First-principles data

Task: estimate the DFT (PBEsol) result for sulvanite-type Cu3TaS4 (using the Cu3TaSe4 cell parameters) (remark: without LO-TO splitting).
Answer: ω_max(Γ) 417 cm⁻¹
Experiment gives Cu3TaS4 (P-43m) a highest zone-centre phonon of 413 cm⁻¹ (nanostructure, Raman).